Crystal	Symmetry	Case	Functional	Remark	Result	observed
BaSrTi2N4	I-4	-	DFT-r2SCAN	-	energy of formation -1.47 eV per atom	-
LiCNS	R3m	-	PET-OMAD-S (machine-learned potential)	-	volume 20.2 Å³ per atom	-
Eu2Co4AsP3	Amm2	-	HSEsol	doubtful	density of states within about 0.2 eV of the Fermi level 0.298 states/eV per atom	-
NiPtSb2	P-3m1	-	DFT (LDA)	-	density of states within about 0.4 eV of the Fermi level 0.512 states/eV per atom	-
CaLa2SiN	P4/mmm	-	PET-MAD-S 1.6 (machine-learned potential)	without LO-TO splitting	top optical phonon 369 cm⁻¹	-
GaPOSe3	P1	-	DFT-r2SCAN	-	highest zone-centre vibration of the computed cell 962.1 cm⁻¹	-
MgTa2S6	C2/m	-	DFT-r2SCAN	-	theoretical band gap 1.83 eV	-
YAgCu	I4mm	-	DFT-r2SCAN	-	lattice constant a 3.575 Å; lattice constant c 9.101 Å; density 7.432 g/cm³; mean distance to the nearest neighbour 2.876 Å	-
In5SnSb3Te	P1	under uniaxial strain of -2.4% in the [010] direction	DFT-r2SCAN	-	volume 35.4 Å³ per atom	-
LaCuAl2Ga	I4mm	under biaxial strain of -3% in the (001) plane	DFT-HSE06	-	lowest optical phonon at the zone centre (negative if imaginary) 108.0 cm⁻¹	-
BaCaSn3O8	Cm	-	DFT-PBEsol	-	transverse speed of sound in a polycrystal 2.666 km/s; elastic Debye temperature 361.3 K	-
Y2AgAuTe	P-6m2	at 1.5 GPa	WC	-	volume 25.2 Å³ per atom	-
CeCuOTe	P4/nmm	-	mBEEF	-	net moment 0.25 μB per atom	-
Mn4FeNi3	Fmm2	-	DFT-r2SCAN	doubtful: the cell isn't fully relaxed	energy of formation 0.00 eV per atom	-
AgCu4Sn	F-43m	-	optB86b-vdW	-	energy of formation 0.01 eV per atom	-
Ba3Bi2O8	R-3m	-	MACE-MPA-0 (machine-learned potential)	without LO-TO splitting	top optical phonon 629 cm⁻¹	-
Sc2InAlN4	Cmmm	-	DFT (LDA)	-	energy of formation -1.46 eV per atom	-
Ti2ZrC	P63/mmc	-	DFT-PBEsol	-	bulk modulus 129 GPa	-
CsFeF6	R-3m	-	r2SCAN+rVV10	-	energy of formation -2.43 eV per atom	-
ZrSi2-type hafnium digermanide	-	under biaxial strain of +1.5% in the (001) plane	r2SCAN+D3(BJ)-ATM	-	volume 17.9 Å³ per atom	unstrained HfGe2 (Cmcm): volume = 18.03 Å³/atom (diffraction)
Al5N2As3	R3m	-	DFT-HSE06	-	energy of formation -0.51 eV per atom	-
BiSbS2Br2	P-1	-	HSE06+D3(BJ)	-	volume 25.9 Å³ per atom	-
NaHgSbO4	I-4	-	DFT-HSE06	doubtful: it relaxed to a cell whose proportions differ from the given one's by over 8%	theoretical band gap 2.81 eV	-
Rb2HOCl	P21/m	-	DFT-r2SCAN	-	mean electron mass 0.44 electron masses	-
CaPdBi2O6	R3	-	BEEF-vdW	-	volume 14.8 Å³ per atom	-
YVO4	P2/c	on the lattice of InVO4	TASK	-	theoretical smallest direct gap 2.794 eV	unstrained YVO4 (I41/amd): optical gap = 3.7 eV (powder, 295 K, inflection point of the photoluminescence excitation edge)
RhNiP	P4/nmm	-	PBEsol+DMFT	-	theoretical band gap 0.00 eV	-
V6SnGe	Pm-3	-	AM05	-	theoretical band gap 0.00 eV	-
In2Al5As4Sb3	R3m	-	DFT-PBEsol	-	lowest optical phonon at the zone centre (negative if imaginary) 24.76 cm⁻¹	-
K2PF5	I4mm	-	DFT (LDA)	-	mean electron mass 1.03 electron masses	-
YLuH4	P4/mmm	1:1 superlattice	optB88-vdW	-	volume 10.9 Å³ per atom	-
LaPbSbO6	P312	under biaxial strain of +2% in the (11-20) plane	DFT-PBEsol	-	volume 15.1 Å³ per atom	-